{"compound": "Ag5Se4", "space_group": "I4/m", "system": "Sb substituting for Ag (6-fold site), on 1 of 15 sublattice sites", "method": "optPBE-vdW", "density of states within about 0.4 eV of the Fermi level [states/eV per atom]": 0.410}
{"compound": "Fe2Pd6Cu", "space_group": "Fmmm", "system": "(001) surface plane, 11.6-Å-thick slab", "method": "HSE06", "net magnetic moment [μB per atom]": 1.03}
{"compound": "MgHgI2", "space_group": "R-3m", "system": "(11-20) surface plane, 12.3-Å-thick slab", "method": "optPBE-vdW", "electron affinity [eV]": 3.48}
{"compound": "MnVB6", "space_group": "Cm", "method": "LDA", "remark": "doubtful: it includes the strain energy of another functional's geometry", "energy of mixing from VB3 and MnB3 in the C2/m structure [meV/atom]": 6.146}
{"compound": "CuIn2AsSe2", "space_group": "I-4m2", "system": "Br substituting for Se, 1 in 10", "method": "LDA", "calculated gap between filled and empty levels [eV]": 0.000}
{"compound": "Ti2PtSi2", "space_group": "P4/mbm", "system": "(100) surface plane, 12.4-Å-thick slab", "method": "WC", "work function [eV]": 3.72}
{"compound": "MgZn2P2", "space_group": "P-3m1", "system": "(11-20) surface plane, 5.9-Å-thick slab", "method": "WC", "electron affinity [eV]": 4.38}
{"compound": "In2Al3PAs4", "space_group": "Cm", "method": "TM", "remark": "doubtful: it includes the strain energy of another functional's geometry", "formation energy [eV per atom]": -0.32}
{"compound": "MnPtSe4", "space_group": "C2/m", "system": "Cr substituting for Mn, on 1 of 6 sublattice sites", "method": "rVV10", "remark": "not the ground state", "calculated gap between filled and empty levels [eV]": 0.000}
{"compound": "Ba2Pb", "space_group": "Pnma", "system": "(001) surface, 10.6 Å film", "method": "r2SCAN", "work function [eV]": 2.20}
{"compound": "AlZrTaO6", "space_group": "P42nm", "system": "neutral O self-interstitial, 36-atom supercell, referenced to the pure elements", "method": "r2SCAN+D3(BJ)-ATM", "remark": "doubtful: it includes the strain energy of another functional's geometry", "formation energy [eV]": 1.31}
{"compound": "TiFeCoGa", "space_group": "F-43m", "system": "neutral Fe-on-Co antisite, 32-atom supercell, referenced to the pure elements", "method": "PET-OMat-S (machine-learned potential)", "formation energy [eV]": 0.34}
{"compound": "Ca3Mg4La", "space_group": "P4/mmm", "system": "neutral Ca interstitial, 32-atom cell", "method": "r2SCAN+rVV10", "density of states within about 0.4 eV of the Fermi level [states/eV per atom]": 0.792}
{"compound": "MgAuCu2", "space_group": "I4/mmm", "method": "r2SCAN+SOC", "calculated band gap [eV]": 0.00}
{"compound": "MgLa2Ni4Ge3", "space_group": "P-4m2", "method": "BEEF-vdW", "density of states within about 0.4 eV of the Fermi level [states/eV per atom]": 0.731}
{"compound": "Mg5SSe4", "space_group": "Immm", "system": "(010) surface, 5.4 Å film", "method": "r2SCAN", "ionization potential [eV]": 5.69}
{"compound": "indium monoantimonide-IV", "space_group": "Cmcm", "system": "Sc substituting for In (site 1 of 2), on 1 of 12 sublattice sites", "method": "PBEsol", "density of states within about 0.4 eV of the Fermi level [states/eV per atom]": 0.404}
{"compound": "Ti3TaNb", "space_group": "C2/m", "method": "PBEsol", "density of states within about 0.2 eV of the Fermi level [states/eV per atom]": 1.536, "shear modulus (Hill average) [GPa]": 33.77, "Young's modulus (Hill average) [GPa]": 93.74, "Poisson's ratio (Hill average)": 0.388, "longitudinal speed of sound in a polycrystal [km/s]": 4.749, "transverse speed of sound in a polycrystal [km/s]": 2.032}
{"compound": "LaRu2Ga3", "space_group": "P6/mmm", "system": "neutral vacant Ru site, cell size N_atoms = 36", "method": "WC", "density of states within about 0.4 eV of the Fermi level [states/eV per atom]": 0.809}
{"compound": "Hf5Co2Pt", "space_group": "Fmmm", "method": "PBEsol", "density of states within about 0.4 eV of the Fermi level [states/eV per atom]": 1.061}
{"compound": "Mg2AuGa2", "space_group": "C2/m", "method": "r2SCAN", "lattice constant a [Å]": 9.874, "lattice constant b [Å]": 3.610, "lattice constant c [Å]": 11.16}
{"compound": "CuTaO3", "space_group": "C2/m", "method": "HSE06", "calculated widest gap near the Fermi level [eV]": 2.977, "calculated gap between filled and empty levels [eV]": 2.977, "experiment": "CuTaO3 (R-3c): band gap = 2.23 eV (powder, diffuse reflectance)"}
{"compound": "Mg2HfSnO6", "space_group": "R3", "system": "neutral Mg vacancy (site 2 of 2), 40-atom cell, from the pure elements", "method": "r2SCAN", "formation energy [eV]": 9.26}
{"compound": "Fr2WOCl5", "space_group": "I4mm", "system": "S substituting for O, 1 in 4", "method": "r2SCAN+rVV10", "density of states within about 0.4 eV of the Fermi level [states/eV per atom]": 0.315}
{"compound": "Mg4SnSb", "space_group": "P4/mmm", "system": "(101) surface plane, 11.8-Å-thick slab", "method": "r2SCAN", "remark": "doubtful", "density of states within about 0.2 eV of the Fermi level [states/eV per atom]": 0.482}
{"compound": "Mo2CoRh3Cu2", "space_group": "C222", "method": "PBEsol", "remark": "doubtful: it relaxed to a cell whose proportions differ from the given one's by over 8%", "longitudinal speed of sound in a polycrystal [km/s]": 6.122, "transverse speed of sound in a polycrystal [km/s]": 3.133, "elastic Debye temperature [K]": 444.7}
{"compound": "ilmenite-type nickel titanium trioxide", "method": "HSE06", "remark": "not the ground state", "calculated widest gap near the Fermi level [eV]": 4.075, "calculated gap between filled and empty levels [eV]": 4.075, "largest spin moment on one atom [μB]": 1.740, "experiment": "ordered moment = 2.3 μB (for Ni, neutron diffraction)"}
{"compound": "Ba3Y4O9", "space_group": "R3", "system": "Pb substituting for Y (site 2 of 4), on 1 of 8 sublattice sites", "method": "r2SCAN", "calculated widest gap near the Fermi level [eV]": 2.180, "calculated gap between filled and empty levels [eV]": 0.122, "experiment": "undoped Ba3Y4O9 (R3): band gap = 5.59 eV (powder, diffuse reflectance)"}
{"compound": "RbKAg2Cl6", "space_group": "P-1", "method": "SevenNet-l3i5 (machine-learned potential)", "remark": "doubtful: it relaxed to a cell whose proportions differ from the given one's by over 8%", "transverse speed of sound in a polycrystal [km/s]": 1.500, "elastic Debye temperature [K]": 154.0}
{"compound": "Ti2MoSi2", "space_group": "P4/mbm", "method": "OFR2", "density of states within about 0.4 eV of the Fermi level [states/eV per atom]": 0.499}
{"compound": "CaPd4Sn2", "space_group": "I4/mcm", "system": "(101) surface plane, 8.7-Å-thick slab", "method": "r2SCAN", "density of states within about 0.2 eV of the Fermi level [states/eV per atom]": 0.412}
{"compound": "WMo9Ge6", "space_group": "C2", "system": "Nb substituting for Mo (6-fold site), 1 in 18", "method": "PBEsol", "density of states within about 0.4 eV of the Fermi level [states/eV per atom]": 0.667}